Calculated properties

With PBE0@PBE, we obtain for the (100) surface of HfO2 (Pca21) (10.4 Å film) a calculated band gap of 6.70 eV. As measured, bulk HfO2 (phase not stated) has a band gap of 5.68 eV (approximate value). With PBE0@PBE, we obtain for CdTeMoO6 (P-42_1m) a calculated band gap of 5.18 eV. Measurements on it find a band gap of 3.59 eV (tetragonal). With LDA, we obtain for rutile TiO2 (P42/mnm) a calculated band gap of 1.80 eV. In experiments on it, the band gap is 3.0 eV (rutile, direct). Calculations on B6P (R-3m) with r2SCAN yield a calculated band gap of 2.68 eV. In experiments on it, the band gap is 3.35 eV. With HSE06@PBE, we obtain for a (0001) film of Y2O3 (thickness ≈ 10 Å, Ga substituted for the outermost Y) a calculated band gap of 5.52 eV. Calculations on a sheet of ordered Sn0.75Si0.25S2 (C2/m) (1-layer slab) with HSE06@PBE yield a calculated band gap of 2.02 eV. With HSE06, we obtain for ordered Ba0.75Sr0.25Cl2 (Pm-3m) a calculated band gap of 6.39 eV. With HSEsol, we obtain for AlN a calculated band gap of 5.30 eV. Experiment gives AlN (P63mc) a band gap of 6.28 eV (hexagonal, 0 K). Calculations on Ge2BiSbTe5 (Cm) with PBEsol (remark: doubtful: the gap is so narrow that the bands may be crossed or inverted) yield a calculated band gap of 0.13 eV. Calculations on Zn3SSeTe (Cm) with HSE06@PBE yield a calculated band gap of 1.83 eV. With PBEsol, we obtain for Ge3Sb2S3Te3 (Cm) a calculated band gap of 0.16 eV. With PBE0@PBE, we obtain for InAl2P2As (P3m1) a calculated band gap of 2.68 eV. Calculations on a (110)-oriented surface of tetragonal SrC2 (5.8 Å thin film) with HSE06@PBE yield a calculated band gap of 3.26 eV. With PBEsol, we obtain for a (11-20)-oriented surface of alpha-LiAlO2 (4.2 Å thin film) a calculated band gap of 2.48 eV. Calculations on a (100)-oriented surface of β-GaAlO3 (11.8 Å thin film) with rSCAN yield a calculated band gap of 3.97 eV. When GaAlO3 (alloy, R-3c) is measured, the band gap is 6.45 eV (film, XPS energy-loss onset). Calculations on a (11-20)-oriented surface of ordered Mg0.2Zn0.8S0.2Se0.8 (R3m) (8.0 Å thin film) with vdW-DF-C09 yield a calculated band gap of 2.42 eV. With HSE06@PBE, we obtain for a (100) film of Mg3H2Cl4 (about 7 Å thick (on the ordered crystal's own axes), with Br for the outermost Cl) a calculated band gap of 5.36 eV. Calculations on a (100)-oriented surface of ordered Zr0.5Ti0.5O2 (C2/m) (15.2 Å thin film) with PBEsol yield a calculated band gap of 1.94 eV. As measured, bulk Zr0.5Ti0.5O2 (alloy, Pbcn) has a band gap of 3.65 eV (diffuse reflectance at room temperature). Calculations on the (100) surface of SnSi3 (Fmm2) (8.1 Å film, hydrogen-capped) with HSE06@PBE yield a calculated band gap of 1.75 eV. Calculations on WMo3TeS4Se3 (Pm) with GW (G0W0@PBE) yield a calculated band gap of 1.18 eV. Calculations on InAl3Ga2N6 (Cm) with HSE06@PBE yield a calculated band gap of 3.19 eV. Calculations on a (110)-oriented surface of zinc-blende HgSe (F-43m) (10.9 Å thin film) with HSE06 yield a calculated band gap of 0.99 eV. Experiment gives bulk HgSe (F-43m) a band gap of 0.0 eV (zero-gap material). With LDA, we obtain for Mo2S3Se (Pm) a calculated band gap of 0.70 eV. Experiment gives Mo2S3Se (alloy, P63/mmc) an optical gap of 1.79 eV (1 layer, photoluminescence). With PBEsol, we obtain for the (11-20) surface of Sn2SSe (R-3m) (4.2 Å film) a calculated band gap of 1.29 eV.